First-principles data

Ti [Im-3m] | DFT (PBEsol) | volume 16.4 A^3/atom; vs observed: volume = 17.68 Å³/atom (298 K, diffraction)
tetragonal perovskite barium titanate | WC (remark: doubtful) | directional harmonic mean hole mass ⟨1/m_h*⟩⁻¹ 1.256 m_0
GeSi₇C₈ [P3m1, #156] | HSE06@PBE | theoretical band gap 2.91 eV
wurtzite cadmium sulfide [P6₃mc, #186], (101̄0) in-plane biaxial strain of +2%, no out-of-plane cell relaxation | HSE06@PBE | theoretical band gap 1.97 eV; vs observed: unstrained CdS (P63mc): band gap = 2.42 eV (bulk)
K2MoCl6 [Fm-3m], +0.75% biaxial strain in the (111) plane | DFT (PBEsol) | volume 25.5 A^3/atom; vs observed: unstrained K2MoCl6 (Fm-3m): volume = 26.55 Å³/atom (diffraction)
La₂Cl₃I₃ [Amm2, #38], -1.5% [100] uniaxial strain | optB88-vdW | volume 32.3 A^3/atom
D0a TaNi₃, +1.5% [001] uniaxial strain | SevenNet-0 (machine-learned potential) | strain energy E_s 1.366 meV per atom | applied uniaxial stress (σ > 0 for tension) 2.381 GPa
PrLiOS [P4/nmm, #129] | DFT (r2SCAN) | magnetic moment 0.50 μB/atom